| formula | symmetry | experimental value | theory | volume [Å³ per atom] |
|---|---|---|---|---|
| GaAlP₂ | Cm | - | WC | 21 |
| MgLa₃ | Pm-3m | - | MACE-MPA-0 (machine-learned potential) | 34 |
| HfTiCN | R-3m | - | MACE-MPA-0 (machine-learned potential) | 11 |
| TiPbSr₂O₆ | I4/m | - | PBEsol | 13 |
| zinc-blende SiGe | F-43m | - | r2SCAN | 21 |
| TiCdO₃ | R32 | TiCdO3 (Pna21): volume = 11.03 Å³/atom (diffraction) | MACE-MPA-0 (machine-learned potential) | 12 |
| InBPAs | P3m1 | - | PET-MAD-S 1.6 (machine-learned potential) | 19 |
| PdNiGeSi | Pmn21 | - | PBEsol | 14 |
| Ag2HgSiTe4 | I-42m | - | r2SCAN | 32 |
| AlGaInAs₃ | P3m1 | - | r2SCAN | 25 |
| w-BN | - | BN (F-43m): volume = 5.91 Å³/atom (diffraction) | SevenNet-l3i5 (machine-learned potential) | 6 |
| Al3In3P5As | P1 | - | PET-OMAD-S (machine-learned potential) | 23 |
| ScIn3Ga2N6 | Cm | - | PBE | 15 |
| B1 NbC | - | volume = 11.16 Å³/atom (diffraction) | LDA | 11 |
| HfZrN2 | P4/mmm | - | PET-OMAD-S (machine-learned potential) | 12 |
| CsPbBr3 | Pnma | volume = 39.83 Å³/atom (diffraction) | LDA | 34 |